Q: What does r²SCAN give for Mn3Fe8Si5 [Pm-3m, cubic]?
A: The volume is 10.6 Å³/atom.

Task: estimate the r²SCAN result for Fe2MnAl [I4/mmm, tetragonal].
Answer: volume 12.6 Å³/atom

Task: estimate the r²SCAN result for Y4Ni2InSi4 [C2/m, monoclinic].
Answer: volume 19.0 Å³/atom

Task: estimate the r²SCAN result for hexagonal LiBH4.
Answer: volume 9.1 Å³/atom

Task: estimate the r²SCAN result for H-LaBO3 [P21/m].
Answer: volume 12.8 Å³/atom
Experiment gives LaBO3 (P21/m) a volume of 12.86 Å³/atom (diffraction).

Q: What does r²SCAN give for Sr3Al2P4 [C2/c, monoclinic]?
A: The volume is 24.9 Å³/atom.

Q: What does r²SCAN give for Hf4BN3 [R-3m, rhombohedral]?
A: The volume is 12.2 Å³/atom.

Task: estimate the r²SCAN result for BaLaCuS3 [Pnma, orthorhombic].
Answer: volume 23.8 Å³/atom

Task: estimate the r²SCAN result for Mg3PtAl3Ge2 [P-62m].
Answer: volume 17.4 Å³/atom

Q: What does HSE06+D3 give for chalcopyrite CdGeAs2?
A: The volume is 24.2 Å³/atom.

Task: estimate the r²SCAN result for Mn2Ga2Ge [C2/m, monoclinic].
Answer: volume 15.8 Å³/atom

Task: estimate the HSE06 result for Ti3GeO8 [C222].
Answer: volume 11.1 Å³/atom

Q: What does HSE06 give for AlSe [R3m, rhombohedral]?
A: The volume is 28.0 Å³/atom.

Q: What does r²SCAN give for Tb4N3 [I4/mmm, tetragonal]?
A: The volume is 17.2 Å³/atom.

Task: estimate the r2SCAN+rVV10 result for TlCuTiS3 [P21/m].
Answer: volume 20.2 Å³/atom

Task: estimate the r²SCAN result for Mo4N3 [Imm2, orthorhombic].
Answer: volume 10.8 Å³/atom